DFT results

NiBeP (F-43m)
functional: r2SCAN
bulk modulus: 169 GPa

BiMg2Sc3S8 (R-3m), start: r²SCAN, carriers: holes
functional: G0W0@r2SCAN
m_h* (G0W0, lightest direction): 0.37 mₑ
one-shot GW effective mass of holes in the heaviest direction: 3.02 mₑ
assured valence-band density of states effective mass in the G0W0 approximation: 3.42 mₑ
hole Fermi-surface complexity factor from one-shot GW: 10.3
assured hole complexity factor (G0W0): 8.3

Ta2SiTe4 (P2_1/c)
functional: r2SCAN+rVV10
bulk modulus: 41 GPa

Li2Nb3N4 (R-3m)
functional: r2SCAN
average volume per atom: 9.9 Å3/atom

Ir3Ge7 (321) (Im-3m)
functional: r2SCAN
WF: 4.63 eV

tetragonal Mo2N
functional: r2SCAN
modulus of rigidity: 94 GPa
Young's modulus E: 257 GPa
expt.: Mo2N (fcc, Fm-3m): Young's modulus 401 GPa (film, nanoindentation)

NiAl8Ge (I-4m2)
functional: a learned potential, harmonic, on a structure that the potential relaxed and DFT didn't
frequency of the softest zone-centre optic mode with a machine-learning interatomic potential (negative when imaginary): 36 1/cm
highest zone-centre mode wavenumber from an ML force field neglecting LO/TO splitting: 310 1/cm
MLIP-predicted frequency of the softest cell-doubling mode (negative for an unstable mode): -43 1/cm
largest imaginary phonon frequency from a machine-learning potential (given as negative, 0 if none): -44 1/cm
MLIP maximum phonon frequency: 344 1/cm

TiSnSi2Se6 (P-31c)
functional: HSE06
calculated bandgap energy: 1.08 eV

BaNiO3 (11-20) (P6_3cm), ISPIN = 1
functional: r2SCAN
IP: 3.89 eV

HgZnSe2 (P3_221)
functional: HSE06+D3
total magnetic moment per atom: 0.00 μ_B/atom

Hf6NbN7 (R3m)
functional: r2SCAN
modulus of rigidity: 188 GPa
Young's modulus E: 461 GPa

Bi2Te3 (0001) (P-3m1)
functional: r2SCAN+rVV10
IP: 5.64 eV
expt.: Bi2Te3 (R-3m): ionisation energy 5.3 eV (photoemission threshold)

ScHf3N4 (Pm-3m)
functional: r2SCAN
density ρ: 11.52 g/cm3
energy above the convex hull of competing phases: 7 meV/atom
cohesive energy (E_coh): 7.34 eV per atom
total DOS at the Fermi energy: 0.25 per eV per atom

Ga2S3 (Imm2)
functional: evGW0 from r2SCAN
lowest direct quasiparticle bandgap at the evGW₀ level: 3.35 eV
expt.: Ga2S3 (Cc): band gap 3.4 eV

Ba3PbSe4 (Pm-3m)
functional: r2SCAN+rVV10
formation energy per atom: -1.94 eV per atom

Pt8Ir2Te3Se17 (Pm)
functional: r2SCAN
formation energy per atom: -0.42 eV per atom

CsSrSbO3 (P3)
functional: r2SCAN
total magnetic moment per atom: 0.00 μ_B/atom

Cu3VO4 (I-42m), temperature: 600, bands: hse06, doping: 21
functional: Boltzmann transport at a constant relaxation time (r2SCAN's bands fitted to HSE06's, with spin-orbit coupling)
CRTA Seebeck coefficient α at an n-type doping level of 10²¹ cm⁻³ and 600 K: -133 uV/K
conductivity effective mass m*_c at 600 K for an electron concentration of 10²¹ cm⁻³: 1.89 mₑ
n-type Fermi surface complexity factor N_v*K* (10²¹ cm⁻³, 600 K): 1.6
peak thermoelectric power factor (PF) for electrons at 600 K with a constant relaxation time of 10 fs: 26.2 μW/(cm K²)
doping-optimised n-type power factor along the most favourable axis at 600 K for a 10 fs scattering time: 28.1 μW/(cm K²)
n-type power factor anisotropy at 600 K (best-axis peak over worst-axis value at the same doping): 1.3

MgPd2Sn (211) (Fm-3m)
functional: r2SCAN
γ_surf: 1.15 J/m^2

GeSi2O6 (C2), gap: G0W0, wavelength: 589, thickness: 500
functional: r2SCAN with independent particles and G0W0's gap
polarization anisotropy of the absorption onset: 0.53 eV
optical absorption coefficient α at 589 nm: 0.00 per μm
theoretical maximum solar cell efficiency for a film 500 nm thick: 0.0 %
IPA optical dielectric constant: 2.32
V_d: 100.9

LiNbO3-type ZnSnO3 (R3c), temperature: 300, bands: hse06, carriers: electrons, doping: 19
functional: r2SCAN's bands fitted to HSE06's (with spin-orbit coupling)
band gap used in the calculation (HSE06 with spin-orbit coupling): 3.19 eV

Cu2SiS3 (Cmc2_1)
functional: HSE06
calculated lowest direct bandgap: 2.73 eV
density ρ: 3.89 g/cm3
energy above the convex hull of competing phases: -28 meV/atom
expt.: density 3.81 g/cm³ (high-temperature form); Cu2SiS3 (Cc): band gap 2.56 eV (powder)

TcH8As4O16 (P-1)
functional: the spin-polarised Bethe-Salpeter equation (on G0W0's levels from HSE06)
lowest ligand-field (d→d) transition energy in the Bethe-Salpeter approach: 2.98 eV

LiRh3Ge6 (P-3m1)
functional: r2SCAN
formation energy per atom: -0.33 eV per atom

GaCrF6 (P312), temperature: 300
functional: Boltzmann equation in the hybrid HSE06
remark: without scattering by spins
directionally averaged HSE06 κ_L at room temperature: 13.8 W/m·K
smallest principal value of the HSE06 BTE lattice thermal conductivity tensor at room temperature: 11.65 W/m·K
max-to-min anisotropy ratio of the phonon thermal conductivity at room temperature from HSE06 BTE calculations: 1.56

Sr4Si4C3 (P2_1)
functional: HSE06
calculated bandgap energy: 1.04 eV

GeSiBr (01-13) (P-3m1)
functional: r2SCAN+rVV10
remark: may be polar
γ_surf: 0.76 J/m^2

La3BiO7 (Cmcm)
functional: phonons at Γ and the response to a field (r2SCAN)
ε_static as supplied to AMSET: 21.9
effective polar-optical-phonon (POP) energy: 54 meV

Au2SbAsTe2 (Cc), temperature: 300
functional: Boltzmann equation in r2SCAN+rVV10
direction-averaged lattice contribution to the thermal conductivity at room temperature from Boltzmann transport theory at the r2SCAN level: 2.69 W/m·K
lattice contribution to the thermal conductivity along the least conducting axis at room temperature, calculated by solving the BTE with the r²SCAN functional: 1.49 W/m·K
κ_L anisotropy (max/min) at room temperature from the r²SCAN phonon BTE: 2.40
mean ratio of phonon line width to phonon frequency at room temperature (DFT-BTE, r2SCAN): 1.08 %
fractional contribution of intermode tunnelling to κ_ph at room temperature from the phonon Boltzmann equation in r2SCAN: 2.04 %

ScBe2C2 (P-3m1), spin-orbit: if heavy
functional: r2SCAN
logarithmic average phonon frequency ω_log: 54.3 meV
clean-limit London penetration depth (r2SCAN, with any spin-orbit correction): 43 nm
clean-limit coherence length (r2SCAN, with any SOC correction): 147 nm
relative spread of the superconducting gap over the Fermi surface (r2SCAN, with any SOC correction): 24 %
λ⟨ω²⟩ (r2SCAN, with any SOC correction): 1796 meV²

BaSnGePN5 (P2_12_12_1)
functional: r2SCAN+rVV10
density ρ: 5.49 g/cm3
energy above the convex hull of competing phases: 33 meV/atom
cohesive energy (E_coh): 4.77 eV per atom

TbB3O6 (P1)
functional: r2SCAN
formation energy per atom: -2.94 eV per atom